Computed values

GaRu₂Sc₃ (P4/mmm) by PET-OMAD-S (machine-learned potential) -> volume 16.7 A^3/atom
Ga₂IrLa₅ (Pbam) by r2SCAN -> volume 29.8 A^3/atom
Cu₆La₂Sr (P6/mmm) by PET-OMAD-S (machine-learned potential) (remark: doubtful: it relaxed to a cell whose proportions differ from the given one's by over 8%) -> volume 19.9 A^3/atom
PbTa₈ (I4/mmm) by r²SCAN+rVV10 -> volume 18.5 A^3/atom
Co₃Mn₂Si (Cmmm) by r2SCAN -> volume 11.2 A^3/atom
TiAl3-type Pt₃V by MACE-MPA-0 (machine-learned potential) -> volume 15.0 A^3/atom [expt.: volume = 14.36 Å³/atom (diffraction)]
O₄SiW (I4₁md) by PET-OMAD-S (machine-learned potential) -> volume 9.5 A^3/atom
N₂VZr (P4/mmm) by PET-OMat-S (machine-learned potential) -> volume 10.7 A^3/atom